Within HSE06, neodymium oxide (Ia-3, cubic) is found to have an atomic volume of 17.2 Å³ per atom. Experimentally, it has a volume of 16.97 Å³/atom (diffraction).
Within r2SCAN+rVV10, Bi10Ca2O17 (P1, triclinic) is found to have an atomic volume of 16.7 Å³ per atom.
Within r2SCAN, BiNi2O4 (Fd-3m) is found to have an atomic volume of 11.9 Å³ per atom.
copper pyroarsenate (C2/c, monoclinic) was studied in r2SCAN+U, where its atomic volume equals 12.5 Å³ per atom. In experiments on it, the volume is 12.40 Å³/atom (293 K, diffraction).